First-principles data

crystal & space group & observed & theory & remark & result \\
\hline
Cs2TlAgBr6 & Fm-3m & band gap = 0.95 eV (double perovskite, direct, parity-forbidden transition) & BEEF-vdW & - & theoretical E_g 0.00 eV \\
Cu2MnIn & Fm-3m & a = 6.21 Å (L2_1 Heusler) & BLYP & - & unit-cell edge length a 6.326 angstrom \\
PtSe2 & P-3m1 & - & B3LYP & it relaxed far from the starting structure; the highest polar mode's & ω_TO(Γ) 231 1/cm \\
andradite (Ca3Fe2Si3O12) & - & - & PBE+U & - & local spin moment on Fe 3.98 μB \\
Heusler Ru2HfSn & - & - & DFT (PBEsol) & - & mean atomic volume 16.1 Å³ per atom \\
baddeleyite (ZrO2) & - & - & rev-vdW-DF2 & - & elastic constant C33 220 GPa; elastic constant C44 84.7 GPa; elastic constant C66 127 GPa \\
Ni3V2O8 & Cmce & - & PBE+D3 & D3 may have made this false; in its own antiferromagnetic order & magnetic moment per atom 0.00 μB/atom \\
D022 VAl3 & I4/mmm & - & MS2 & - & local spin moment on V 0.00 μB \\
K2PdSe10 & Pbam & - & vdW-DF-cx & - & theoretical E_g (direct) 0.52 eV \\
uvarovite (Ca3Cr2Si3O12) & - & C44 = 84 GPa (uvarovite, garnet, single crystal, 298 K) & RPBE & - & elastic constant C33 253 GPa; elastic constant C44 73.4 GPa; elastic constant C66 73.4 GPa \\
Li2MoO3(TeO3) & P21/c & - & PBE0 & - & theoretical E_g 5.06 eV \\
LaTe3 & Cmcm & Debye temperature = 180.4 K (single crystal, calorimetric, relaxation calorimetry) & DFT (PBEsol) & - & longitudinal sound velocity 3.07 km s⁻¹; transverse sound velocity 1.76 km s⁻¹; Debye temperature 171 K \\